At the HSE06 hybrid DFT level, InWO4 [P21/c, No. 14] (-3.6% uniaxial strain along [100]) shows a theoretical band gap of 0.00 eV.
At the HSE06 hybrid DFT level, Sr2BaS3 [P-3m1, No. 164] shows a theoretical band gap of 3.26 eV.
According to HSE06 hybrid DFT, Fe2Pb2OS2F2 [I4/mmm, No. 139] (-2% biaxial strain in the (001) plane) (remark: doubtful) has a theoretical band gap of 1.47 eV.
According to DFT (PBEsol), Cu7V [Fm-3m, No. 225] has a theoretical band gap of 0.00 eV.
At the DFT-LDA level, MgCaSi [Pnma, No. 62] shows a theoretical band gap of 0.00 eV. Experiment gives it a band gap of 0.26 eV (photoemission).
At the HSE12 level, KFrBrCl [P2/m, No. 10] shows a theoretical band gap of 5.69 eV.
According to HSE06 hybrid DFT, GaTaTiC [P-3m1, No. 164] (on the lattice of HfTaGaC) has a theoretical band gap of 0.00 eV.
According to DD-RSH-CAM, AlB5N6 [P3m1] (+0.75% biaxial strain in the (0001) plane) has a theoretical band gap of 5.79 eV.
According to ωB97X, Al2GaPAs2 [P3m1, No. 156] (+2.4% biaxial strain in the (0001) plane) has a theoretical band gap of 6.23 eV.
At the HISS level, Mg2HgZnSeTe3 [Cm] shows a theoretical band gap of 1.69 eV.
According to r2SCAN+D3(BJ), HgMgLiSb [F-43m, No. 216] (on the lattice of LiMgHgBi) has a theoretical band gap of 0.43 eV.
At the DFT (PBEsol) level, MgYPd2 [Fm-3m] (on the lattice of MgYAu2) shows a theoretical band gap of 0.00 eV.
According to RS-DDH+SOC, Pb2Sn2HgS5 [Cm] (-0.75% biaxial strain in the (010) plane) has a theoretical band gap of 0.63 eV.
According to HSE06+D3(BJ), WMoS4 [Amm2] has a theoretical band gap of 1.36 eV. Experimentally, WMoS4 (alloy, P63/mmc) has a band gap of 1.4 eV (photoluminescence at ambient conditions).
According to GW (G0W0@PBEsol), perovskite YLaO3 (+2.4% biaxial strain in the (001) plane, other dimensions held) has a theoretical band gap of 7.02 eV.
At the r2SCAN+D3(BJ) level, SnHfS2Se2 [P-3m1, No. 164] shows a theoretical band gap of 0.49 eV.
According to r2SCAN meta-GGA, Al2Mo5W [P-4m2, No. 115] has a theoretical band gap of 0.00 eV.
At the B3LYP level, zircon-type ZrSiO4 shows a theoretical band gap of 6.75 eV. As measured, ZrSiO4 (I41/amd) has a band gap of 6.5 eV (body-centred tetragonal, approximate).
At the HSE06 hybrid DFT level, Ga4InN3As2 [R3m, No. 160] shows a theoretical band gap of 0.00 eV.
At the HSE06 hybrid DFT level, layered hexagonal MoMgN2 (-4.5% biaxial strain in the (10-10) plane, other dimensions held) shows a theoretical band gap of 1.33 eV.
According to DFT-LDA, ZnCuAuAg [Pmmm, No. 47] has a theoretical band gap of 0.00 eV.
At the HISS+SOC level, Cd4ZnS4Se [R3m] (+1.2% biaxial strain in the (0001) plane) shows a theoretical band gap of 2.43 eV.
According to sX-LDA, B1 ZnO has a theoretical band gap of 3.12 eV. Experimentally, ZnO (phase not stated) has a band gap of 3.4 eV (bulk, experimental value).
At the evGW0@r2SCAN level, Ga3InP4 [Pm, No. 6] shows a theoretical band gap of 2.07 eV.